Calculated properties

At the HSE06 hybrid DFT level, Mg3Se2Te [P3m1, no. 156] (biaxially strained by +1.5% in the (0001) plane, cell otherwise fixed) shows a computed band gap E_g of 2.54 eV.
According to DFT (PBEsol), MgSnAs2 [R3m, no. 160] (ε = +3% along [0001], all other strain components zero) has an energy difference ΔE with respect to the unstrained lattice of 5.401 meV per atom and a uniaxial stress (tension positive) of 1.952 GPa.
According to r2SCAN meta-GGA, TiSn2Si3O12 [P2] (remark: doubtful) has a directionally averaged hole effective mass (harmonic mean) of 5.922 m_0.
At the DFT (PBE) level, PdNiSi2 [Pmn21, no. 31] (ε_biax = -1% in the (010) plane) shows a DOS at the Fermi level of 0.325 states/eV per atom, an energy difference ΔE with respect to the unstrained lattice of 2.303 meV per atom and an average of the two in-plane principal stresses (tension taken as positive) of -2.538 GPa.
At the DFT (PBEsol) level, ScAlO3 [R3] (-1.5% biaxial strain in the (0001) plane, other dimensions held) (remark: doubtful: the k-points may have missed a band edge, or a crossing of bands) shows an effective mass of electrons of 2.56 m_0.
At the MACE-MPA-0 (machine-learned potential) level, MgSnZn4O6 [P3m1, no. 156] (remark: without LO-TO splitting) shows an ω_max(Γ) of 554 cm⁻¹.
At the AM05 level, TiCoGe [P-62m, no. 189] shows a net magnetization of 0.00 μ_B/atom.
At the vdW-DF2 level, AgH4YO4 [P2/m] (remark: doubtful) shows a directionally averaged hole effective mass (harmonic mean) of 2.454 m_0.
At the PBE+U level, KV2O5 [Pmmn, no. 59] shows a net magnetization of 0.12 μ_B/atom.
At the DFT (PBE) level, CuGaW2O8 [C2/c, no. 15] (remark: doubtful: it includes the strain energy of another functional's geometry) shows a heat of formation of -1.80 eV/atom.
At the rev-vdW-DF2 level, CdSn2CuO4 [P4mm] (at 1 GPa) shows a computed band gap E_g of 0.00 eV.
According to HSEsol, a sheet of GaSe has a computed band gap E_g of 2.84 eV.
According to r2SCAN meta-GGA, TaWNi3Cu [R3m, no. 160] has a mean density of states in a window of roughly ±0.2 eV centred on E_F of 1.114 states/eV per atom.
According to Tersoff (force field), SiGe [Pmma, no. 51] (ε_biax = -2.4% in the (100) plane) (remark: without LO-TO splitting) has an ω_max(Γ) of 527 cm⁻¹. When Si0.5Ge0.5 (diamond-type random alloy, Fd-3m) is measured, the highest zone-centre phonon is 490 cm⁻¹ (film, 300 K, Raman scattering).
At the DFT (PBEsol) level, In2Ga2NSb3 [R3m, no. 160] shows a density of 5.882 g/cc, an average nearest-neighbour interatomic distance of 2.451 angstrom, a cell parameter a of 4.178 angstrom, a c lattice constant of 41.93 angstrom and an average distance from the N site to its 4 nearest neighbors of 2.323 angstrom.
At the SCAN level, GaB5N6 [P-62m] shows a directionally averaged hole effective mass (harmonic mean) of 0.934 m_0.
At the DFT (PBEsol) level, MgCrPBr [Pmm2] (+1.5% shear strain between [010] and [001]) shows an average nearest-neighbour interatomic distance of 2.436 angstrom, a minimum distance from Mg to its nearest neighbors of 2.455 angstrom and a distance from Mg to its farthest first-shell neighbor of 2.689 angstrom.
According to DFT (PBEsol), Ba2MnFeO6 [P4/mmm] (-2.4% uniaxial strain along [100], other dimensions held) has a mean density of states in a window of roughly ±0.2 eV centred on E_F of 0.350 states/eV per atom, a spin polarisation in the vicinity of the Fermi level of 53.68 % and a uniaxial stress (tension positive) of -7.250 GPa.
According to DFT-LDA, orthorhombic perovskite magnesium titanate [Pnma, no. 62] has an energy relative to the C2/m phase of -39.60 meV per atom.
At the DFT (PBE) level, PdNi7 [Pmmm, no. 47] (ε_biax = +0.75% in the (001) plane) shows a net magnetization of 0.60 μ_B/atom.
At the DFT (PBEsol) level, Sn4S7Te [R3m, no. 160] (ε_biax = +2% in the (0001) plane) shows a computed direct gap E_g,dir of 0.275 eV.
According to GFN1-xTB (tight binding), CSi2N4 [P21/m, no. 11] (ε = +2% along [010], all other strain components zero) has a lowest q = 0 optical phonon frequency ν_opt (minus sign if imaginary) of 153.4 cm⁻¹.
According to DFT (PBEsol), M'-yttrium tantalate (initial space group Pc) has an energy relative to the P2/c phase of 0.00 meV per atom.
According to PW91, MgZnO2 [P3m1, no. 156] (P3m1 configuration, 12% heteroatomic pairs) has a computed band gap E_g of 1.31 eV. Experiment gives MgZnO2 (alloy, P63mc) a band gap of 4.5 eV (film).
According to EAM (force field), NiAl5 [C2/m] has a lowest q = 0 optical phonon frequency ν_opt (minus sign if imaginary) of 102.5 cm⁻¹.
According to MACE-MPA-0 (machine-learned potential), GaAlN2 [Pmn21, no. 31] (ε_biax = -3% in the (100) plane) has an energy difference ΔE with respect to the unstrained lattice of 21.67 meV per atom and an average of the two in-plane principal stresses (tension taken as positive) of -10.17 GPa.
At the DFT (PBEsol) level, PZT 50/50 [I4mm, no. 107] (ε_biax = -1.5% in the (001) plane) shows an energy difference ΔE with respect to the unstrained lattice of 4.062 meV per atom and an average of the two in-plane principal stresses (tension taken as positive) of -2.999 GPa.
According to DFT (PBE), naquite (iron monosilicide) (uniaxial strain ∥ [001]: -2%) has a lowest q = 0 optical phonon frequency ν_opt (minus sign if imaginary) of 206.8 cm⁻¹.
At the DFT (PBEsol) level, FeCoPdNi [Pmmm] shows a V/N of 11.9 Å3/atom.
According to DFT (PBEsol), a 2D form of SnPt2Se6 (biaxial in-plane strain ε = +2%) has an ionisation energy of 5.56 eV.
At the GW (G0W0@PBE) level, Al2Se2ClBr [Pmm2, no. 25] (ε_biax = +2.4% in the (001) plane) shows a computed band gap E_g of 2.68 eV.
According to DFT-LDA, Si2CGe [R3m, no. 160] (ε_biax = +1% in the (0001) plane) has a V/N of 14.7 Å3/atom.